Calculated properties

AuLa2LiO2Te2 (space group P-4m2, no. 115) by HISS (remark: without LO-TO splitting) → highest Γ-point phonon frequency 430 cm⁻¹
ScP2 (space group P6/mmm, no. 191) by PET-OMAD-S (machine-learned potential) (remark: without LO-TO splitting) → highest Γ-point phonon frequency 216 cm⁻¹
K5H4Cl (space group Immm, no. 71), lattice parameters set to Rb5H4Cl values by DFT-PBEsol (remark: without LO-TO splitting) → highest Γ-point phonon frequency 620 cm⁻¹
AlCu2BS4 (space group I-4, no. 82), +0.8% isotropic strain within the (001) plane by DFT (r2SCAN) (remark: without LO-TO splitting) → highest Γ-point phonon frequency 599 cm⁻¹
Al2Ge2O7 (space group C2/m) by SevenNet-l3i5 (machine-learned potential) (remark: without LO-TO splitting) → highest Γ-point phonon frequency 1054 cm⁻¹
stannic selenide (space group I4/mcm, no. 140) by DFT (r2SCAN) (remark: without LO-TO splitting) → highest Γ-point phonon frequency 262 cm⁻¹
titanium digermanide (space group P6_222, no. 180) by DFT-PBEsol (remark: without LO-TO splitting) → highest Γ-point phonon frequency 279 cm⁻¹
Ta2WV2 (space group R-3m, no. 166) by SevenNet-l3i5 (machine-learned potential) (remark: without LO-TO splitting) → highest Γ-point phonon frequency 233 cm⁻¹
SnCaBaO4 (space group Cmcm, no. 63) by rigid-ion Morse (force field) (remark: without LO-TO splitting) → highest Γ-point phonon frequency 867 cm⁻¹
InB4NSb4 (space group R3m, no. 160) by PET-MAD-S 1.6 (machine-learned potential) (remark: without LO-TO splitting) → highest Γ-point phonon frequency 902 cm⁻¹
NbNi4Ga (space group C2/m) by hybrid DFT (HSE06) (remark: doubtful: it relaxed to a cell whose proportions differ from the given one's by over 8%; without LO-TO splitting) → highest Γ-point phonon frequency 275 cm⁻¹
K2PbSTe (space group P21/m), +1.2% shear strain between [100] and [010] by DFT-PBEsol (remark: without LO-TO splitting) → highest Γ-point phonon frequency 285 cm⁻¹
AlGa3As3N (space group Pmm2, no. 25) by PET-OMat-S (machine-learned potential) (remark: without LO-TO splitting) → highest Γ-point phonon frequency 475 cm⁻¹
Au3AsTe4 (space group I-42m, no. 121), +0.75% isotropic strain within the (001) plane by DFT (r2SCAN) (remark: without LO-TO splitting) → highest Γ-point phonon frequency 169 cm⁻¹
Na2K2STe (space group P4mm, no. 99) by DFT-PBEsol (remark: without LO-TO splitting) → highest Γ-point phonon frequency 211 cm⁻¹
tellurium disulfide (space group R-3m, no. 166), -1% isotropic strain within the (0001) plane by r2SCAN+D3(BJ) (remark: without LO-TO splitting) → highest Γ-point phonon frequency 306 cm⁻¹
CuNiSb2 (space group P-3m1, no. 164), -1% isotropic strain within the (11-20) plane by hybrid DFT (HSE06) (remark: without LO-TO splitting) → highest Γ-point phonon frequency 235 cm⁻¹
GeVAsO6 (space group P312, no. 149) by DFT-PBEsol (remark: without LO-TO splitting) → highest Γ-point phonon frequency 677 cm⁻¹
strontium dialuminate (space group C2/c, no. 15), -2% uniaxial deformation along [010] by DFT-PBEsol (remark: without LO-TO splitting) → highest Γ-point phonon frequency 949 cm⁻¹
Zn2AgZr (space group Fm-3m, no. 225) by DFT-PBEsol (remark: without LO-TO splitting) → highest Γ-point phonon frequency 214 cm⁻¹
CsPdI3 (space group C2/m) by hybrid DFT (HSE06) (remark: without LO-TO splitting) → highest Γ-point phonon frequency 223 cm⁻¹
Ta3NbAs4 (space group C2) by PET-OMAD-S (machine-learned potential) (remark: without LO-TO splitting) → highest Γ-point phonon frequency 289 cm⁻¹
Na2Li2CaP2 (space group R-3m), -1.6% uniaxial strain along [1-100] by DFT-PBEsol (remark: without LO-TO splitting) → highest Γ-point phonon frequency 430 cm⁻¹
aluminium thiophosphate (space group I-4, no. 82) by DFT (LDA) (remark: without LO-TO splitting) → highest Γ-point phonon frequency 544 cm⁻¹
Au3CaSr2Si6 (space group C2/m, no. 12) by DFT (r2SCAN) (remark: without LO-TO splitting) → highest Γ-point phonon frequency 321 cm⁻¹
zinc-blende GaAs (space group F-43m), +1.2% uniaxial strain along [111] by Tersoff (force field) (remark: without LO-TO splitting) → highest Γ-point phonon frequency 347 cm⁻¹ [observed: unstrained GaAs (F-43m): highest zone-centre phonon = 269 cm⁻¹ (far-infrared ellipsometry)]
InAg8 (space group I4/mmm, no. 139) by DFT-PBEsol (remark: without LO-TO splitting) → highest Γ-point phonon frequency 152 cm⁻¹
CaZn2GaAl (space group I-4m2) by PET-OMAD-S (machine-learned potential) (remark: without LO-TO splitting) → highest Γ-point phonon frequency 246 cm⁻¹
ZnPt7 (space group Fm-3m, no. 225) by DFT (r2SCAN) (remark: without LO-TO splitting) → highest Γ-point phonon frequency 205 cm⁻¹
CuBO2 (space group I-42d, no. 122) by DFT (r2SCAN) (remark: without LO-TO splitting) → highest Γ-point phonon frequency 940 cm⁻¹
Au4LaSb (space group F-43m, no. 216) by PET-OMat-S (machine-learned potential) (remark: without LO-TO splitting) → highest Γ-point phonon frequency 173 cm⁻¹
MoWTaSi6 (space group Fmm2, no. 42) by DFT-PBEsol (remark: without LO-TO splitting) → highest Γ-point phonon frequency 416 cm⁻¹